DFT results

compound & symmetry & case & theory & remark & result & experimental value \\
\hline
W2S3Se & - & nanosheet, biaxial strain ε∥ = +1% & PBE0@PBE & - & computed VBM–CBM gap 2.77 eV & - \\
cubic perovskite calcium titanate & - & - & AM05 & - & volume per atom 11.4 Å3/atom & CaTiO3 (Pnma): volume = 11.17 Å³/atom (diffraction) \\
YGaN2 & No. 115 & keeping the InGaN2 lattice & PBE & without LO-TO splitting & highest Γ-point phonon frequency 647 cm⁻¹ & - \\
ScInN2 & No. 12 & +1.5% shear, axes [001] and [010] & LDA & - & energy difference ΔE with respect to the unstrained lattice 0.972 meV atom⁻¹; shear stress τ 1.781 GPa & - \\